DFT results

Q: What does r2SCAN give for TaTiSi2 [Cmmm] (on the lattice of HfTiSi2) (remark: doubtful)?
A: The mean density of states in a window of roughly ±0.2 eV centred on EF is 0.504 states/eV per atom.

Q: What does PBEsol give for ZrPdCo2Si4 [Pm] (at p = 8 GPa)?
A: The volume per atom is 12.9 Å3/atom.

Q: What does GFN1-xTB (tight binding) give for TiO2 (titanium(IV) oxide) [P3221]?
A: The volume per atom is 17.0 Å3/atom.
Experiment gives TiO2 (P42/mnm) a volume of 10.40 Å³/atom (diffraction).

Q: What does PBE give for Zn4InGaO7 [P63/mmc] ((0001)-plane biaxial strain: +1.2%)?
A: The calculated bandgap energy is 0.93 eV.
Experiment gives Zn4InGaO7 (amorphous) an optical gap of 2.85 eV (298 K, nominal target composition, film Zn content differs, Tauc plot).

Q: What does PBE give for TiTaSiGe [Pmn21]?
A: The mean density of states in a window of roughly ±0.2 eV centred on EF is 0.625 states/eV per atom.

Task: estimate the PBE result for CoFeF4 [Cmmm].
Answer: ΔEf -1.80 eV/atom

Task: estimate the r2SCAN result for Ca3ScFeO6 [R-3c].
Answer: magnetic moment 0.00 Bohr magnetons per atom

Task: estimate the PBE result for Hf3CN2 [P-3m1] ((0001) biaxial strain, ε∥ = +1.6%, ε⊥ = 0).
Answer: mean density of states in a window of roughly ±0.2 eV centred on EF 0.280 states/eV per atom, energy relative to the unstrained structure 11.12 meV/atom and average in-plane stress (σxx + σyy)/2 (tensile > 0) 9.283 GPa